| Compound | Functional | Remark | net magnetic moment μ [μB/atom] | observed |
|---|---|---|---|---|
| cubic Laves phase Fe₂Zr | BLYP | - | 1.03 | net moment = 1.05 μB/atom (at 4.2 K) |
| cubic Laves phase LaRu₂ | AM05 | - | 0.00 | - |
| Cu3Au-type HfRh₃ | HSEsol | - | 0.00 | - |
| monoclinic chromium(II) sulfide | LDA | in its own antiferromagnetic order | 0.00 | - |